Simulation summary

monoclinic La4N2Se3 [#15], Ge_N, 25% Ge; DFT-r2SCAN; unit-cell parameter a 13.25 angstrom; unit cell dimension b 11.19 angstrom; c-axis length 6.624 angstrom; avg. dopant–NN distance (4 neighbors) 2.890 angstrom; volume change per atom 6.549 %
cubic FeW3 [#225], Ni_W (next to 8 W), 1 in 24; DFT-r2SCAN; unit-cell parameter a 6.189 angstrom; avg. dopant–NN distance (8 neighbors) 2.634 angstrom; volume change per atom -1.335 %
Ti2NSb [P63/mmc]; DFT-r2SCAN; unit-cell parameter a 3.254 angstrom; c-axis length 12.66 angstrom; crystal density 6.625 g cm⁻³; mean nearest-neighbour distance 2.313 angstrom; shortest interatomic distance 2.129 angstrom
tetragonal ZrTi2AgN [#123], Hf_Zr, 25% Hf; DFT-r2SCAN; unit-cell parameter a 4.153 angstrom; c-axis length 4.433 angstrom; avg. dopant–NN distance (2 neighbors) 2.193 angstrom; volume change per atom -0.386 %
Y3Ir2NiAl3 [P-62m]; DFT-r2SCAN; unit-cell parameter a 6.875 angstrom; c-axis length 4.087 angstrom; crystal density 7.850 g cm⁻³; mean nearest-neighbour distance 2.693 angstrom; shortest interatomic distance 2.598 angstrom
LiBaOH [P4/nmm]; DFT-r2SCAN; unit-cell parameter a 3.901 angstrom; c-axis length 7.676 angstrom
tetragonal Sc3PtNi2 [#123]; DFT-r2SCAN; unit-cell parameter a 3.193 angstrom; c-axis length 9.605 angstrom; crystal density 7.587 g cm⁻³; mean nearest-neighbour distance 2.749 angstrom; shortest interatomic distance 2.730 angstrom
tetragonal La2MoO5 [#87], Sb_Mo, 1 in 4; DFT-r2SCAN; unit-cell parameter a 8.954 angstrom; c-axis length 6.136 angstrom; avg. dopant–NN distance (4 neighbors) 1.971 angstrom; volume change per atom 1.140 %
rhombohedral TiTa2Nb3C3 [#146]; DFT-r2SCAN; unit-cell parameter a 5.384 angstrom; c-axis length 14.87 angstrom
orthorhombic MgH2OCl2 [#62]; DFT-HSE06; unit-cell parameter a 8.902 angstrom; unit cell dimension b 3.656 angstrom; c-axis length 11.50 angstrom; crystal density 2.010 g cm⁻³; mean nearest-neighbour distance 1.619 angstrom; shortest interatomic distance 0.971 angstrom [experiment: a = 8.899, b = 3.634, c = 11.398 Å (powder, on the paper's own axes)]
tetragonal RuCu3Al4 [#123]; DFT-r2SCAN; unit-cell parameter a 4.174 angstrom; c-axis length 5.959 angstrom
trigonal Ba2Ca7 [#162]; DFT-r2SCAN; unit-cell parameter a 7.036 angstrom; c-axis length 9.970 angstrom; crystal density 2.157 g cm⁻³; mean nearest-neighbour distance 3.961 angstrom; shortest interatomic distance 3.910 angstrom
monoclinic MgCd2Se3 [#8], S_Se (site 2 of 6), 1 in 12; DFT-r2SCAN; unit-cell parameter a 22.21 angstrom; unit cell dimension b 4.282 angstrom; c-axis length 7.405 angstrom; avg. dopant–NN distance (4 neighbors) 2.545 angstrom; volume change per atom -1.096 %
rhombohedral Zn2VFe3O8 [#166], S_O (next to 3 Fe and 1 Zn), 1 in 16; DFT-PBEsol; unit-cell parameter a 5.881 angstrom; c-axis length 14.98 angstrom; avg. dopant–NN distance (4 neighbors) 2.223 angstrom; volume change per atom 2.266 %
orthorhombic Pd2Au3In [#70], Ga_In, 16.7% Ga; DFT-r2SCAN; unit-cell parameter a 5.802 angstrom; unit cell dimension b 8.102 angstrom; c-axis length 17.20 angstrom; avg. dopant–NN distance (12 neighbors) 2.840 angstrom; volume change per atom -0.767 %
orthorhombic La2Pd4GaAl3 [#21]; DFT-r2SCAN; unit-cell parameter a 6.051 angstrom; unit cell dimension b 6.578 angstrom; c-axis length 9.895 angstrom
orthorhombic V12AuSi3 [#47], Fe_V (site 4 of 5), 1 in 24; DFT-r2SCAN; unit-cell parameter a 4.704 angstrom; unit cell dimension b 4.704 angstrom; c-axis length 9.413 angstrom; avg. dopant–NN distance (14 neighbors) 2.719 angstrom; volume change per atom -0.952 %
tetragonal Hf2Ge [#140], Y_Hf, 1 in 16; DFT-r2SCAN; unit-cell parameter a 6.644 angstrom; c-axis length 5.309 angstrom; avg. dopant–NN distance (15 neighbors) 3.252 angstrom; volume change per atom 1.729 %
tetragonal Ca2MgPd3As4 [#115], Pt_Pd (4-fold site), 1 in 12; DFT-r2SCAN; unit-cell parameter a 4.243 angstrom; c-axis length 10.88 angstrom; avg. dopant–NN distance (4 neighbors) 2.640 angstrom; volume change per atom -0.205 %
La6SnSb [P4/mmm]; DFT-r2SCAN; unit-cell parameter a 5.023 angstrom; c-axis length 10.04 angstrom
Cu3Au-type Mn3Ge, Re_Mn, 1 in 24; DFT-r2SCAN; unit-cell parameter a 3.801 angstrom; avg. dopant–NN distance (12 neighbors) 2.685 angstrom; volume change per atom 1.734 %
monoclinic gallium(II) iodide [#5]; DFT-HSE06; unit-cell parameter a 11.14 angstrom; unit cell dimension b 8.667 angstrom; c-axis length 7.319 angstrom; crystal density 3.867 g cm⁻³; mean nearest-neighbour distance 2.680 angstrom; β angle of the conventional unit cell 128.1 deg
tetragonal Ba2CoN2 [#139]; DFT-PBEsol; unit-cell parameter a 4.015 angstrom; c-axis length 12.67 angstrom; crystal density 5.881 g cm⁻³; mean nearest-neighbour distance 2.155 angstrom; shortest interatomic distance 1.700 angstrom
CsLi2H3O3 [P21/m]; DFT-HSE06; unit-cell parameter a 6.502 angstrom; unit cell dimension b 5.279 angstrom; c-axis length 6.445 angstrom [experiment: a = 6.519, b = 5.271, c = 6.401 Å (on the paper's own axes)]